At the DFT (PBE) level, kagome FeSn (remark: not the ground state) shows an average volume per atom of 18 Å^3/atom. In experiments on FeSn (P6/mmm), the volume is 18.15 Å³/atom (diffraction).
According to DFT (PBE), intermetallic RuNiAl2 (P4/mmm, tetragonal) (biaxial ε∥ = +1%, (001) plane) has an average volume per atom of 13 Å^3/atom.
At the rev-vdW-DF2 level, AsGe2BiSe5 (P3m1, trigonal) shows an average volume per atom of 25 Å^3/atom.
According to DFT (PBEsol), strontium aluminum zirconium oxide (SrAl2ZrO6) (P4/mmm, tetragonal) (P = 4 GPa) has an average volume per atom of 10 Å^3/atom.
At the DFT (PBEsol) level, Ba2LaNbO6 (C2/m) (-3% biaxial strain in the (100) plane) (remark: doubtful) shows a harmonic mean of the directional hole effective masses of 3.382 mₑ.
According to DFT (PBEsol), Na4BrCl3 (Pm-3m) (+3% biaxial strain in the (001) plane) has an average volume per atom of 24 Å^3/atom.
According to DFT (PBE), ZnSiO3 (Ibam, orthorhombic) (relaxed from Ibam) has a θD from elastic constants of 419.5 K.
At the r2SCAN meta-GGA level, cubic BaZrO3 (Pm-3m) (started as R3m) shows a relative energy E_rel (reference: Pm-3m structure) of -0.02 meV/atom.
At the DFT (PBE) level, barium hafnium lead oxide (Ba3HfPb2O9) (Amm2, orthorhombic) (remark: doubtful) shows a harmonic mean of the directional hole effective masses of 1.238 mₑ.
At the DFT-LDA level, Bi2Te (P-3m1) (+0.75% biaxial strain in the (0001) plane) (remark: doubtful) shows a DOS near EF (about ±0.4 eV) of 0.526 states/eV per atom.
At the DFT (PBE) level, intermetallic MoRu (P4/mmm, tetragonal) shows an average volume per atom of 15 Å^3/atom.
According to PBE+D3(BJ), TaMoS2Se2 (P-6m2) (-1% biaxial strain in the (0001) plane) has an average volume per atom of 19 Å^3/atom.
At the DFT (PBE) level, ZrTi5N6 (C2/m) (+2.4% uniaxial strain along [100]) shows a lattice parameter a of 16.22 Å, a b lattice parameter of 3.031 Å, a unit-cell edge length c of 5.277 Å, a density of 5.644 g/cm^3, a mean nearest-neighbor separation of 2.123 Å and a d_min(N–first shell) of 2.094 Å.
According to MACE-MPA-0 (machine-learned potential), intermetallic ReCoCuPb (F-43m, cubic) has a formation enthalpy of 0.8 eV per atom.
According to DFT (PBE), zinc telluride (ZnTe) (F-43m, cubic) (biaxial ε∥ = -0.75%, (001) plane) has a strain energy Es of 0.648 meV/atom and a half-trace of the in-plane stress tensor (compression negative) of -0.462 GPa.
According to r2SCAN meta-GGA, barium tungsten oxide (Ba3WO6) (R-3, rhombohedral) (biaxial ε∥ = +1.6%, (0001) plane) has a me* of 1.03 mₑ.
According to r2SCAN meta-GGA, Pb2SiC (Cm) (remark: doubtful) has a DOS near EF (about ±0.2 eV) of 0.295 states/eV per atom.
At the GLLB-SC level, SnSi2O6 (C2) (remark: doubtful) shows a harmonic mean of the directional hole effective masses of 3.527 mₑ.
At the MACE-MPA-0+D3(BJ) (machine-learned potential) level, WMoSSe3 (P3m1, trigonal) (uniaxially strained by +1.6% along [11-20]) shows a strain energy Es of 3.033 meV/atom and a uniaxial stress σ (positive in tension) of 3.007 GPa.
At the r2SCAN meta-GGA level, ordered Cd0.5Zn0.5Te (R3m, rhombohedral) (in the unit cell of HgZnTe2) shows a theoretical energy gap of 1.2 eV.
At the PBE+D3(BJ) level, 1T-HfSe2 (P-3m1, trigonal) (biaxial ε∥ = -1.5%, (0001) plane) shows a lattice parameter a of 3.659 Å, a unit-cell edge length c of 6.112 Å, a density of 7.882 g/cm^3, a mean nearest-neighbor separation of 2.655 Å, a d_min(Hf–first shell) of 2.655 Å and a longest center-to-vertex distance in the Hf coordination polyhedron of 2.655 Å. Measurements on unstrained HfSe2 (C6, P-3m1) find a = 3.733, c = 6.146 Å. Measurements on unstrained HfSe2 (P-3m1) find a density of 7.46 g/cm³.
At the r2SCAN meta-GGA level, intermetallic TaTi2Al6 (C222, orthorhombic) (P = 10 GPa) shows a lattice parameter a of 4.866 Å, a b lattice parameter of 8.326 Å, a unit-cell edge length c of 6.837 Å, a density of 5.258 g/cm^3, a mean nearest-neighbor separation of 2.654 Å and a d_min(Ta–first shell) of 2.667 Å.
According to DFT (PBEsol), VPtNi (Imm2) (-2% uniaxial strain along [100]) has a DOS near EF (about ±0.2 eV) of 0.741 states/eV per atom, a mean magnitude of the group velocity on the Fermi surface of 3.931 10⁵ m/s, a strain energy Es of 5.533 meV/atom and a uniaxial stress σ (positive in tension) of -7.542 GPa.
At the WC level, ordered CdSe0.5Te0.5 (R-3m, rhombohedral) (uniaxially strained by +1.2% along [0001]) shows a DOS near EF (about ±0.2 eV) of 0.311 states/eV per atom and a mean magnitude of the group velocity on the Fermi surface of 4.905 10⁵ m/s.